Benchmark for Na3BN2 (P21/c)

Volume. Calculations give 14.08 Å³/atom with PET-OMat-S (machine-learned potential), 13.59 Å³/atom with r2SCAN meta-GGA, 13.67 Å³/atom with GGA-PBEsol and 13.44 Å³/atom with r²SCAN+rVV10. Measurements give 13.87 Å³/atom (diffraction).

Density. Calculations give 2.19 g/cm³ with r2SCAN meta-GGA and 2.22 g/cm³ with r²SCAN+rVV10. Measurements give 2.1 g/cm³ (monoclinic) and 2.15 g/cm³ (monoclinic, X-ray density from lattice parameters).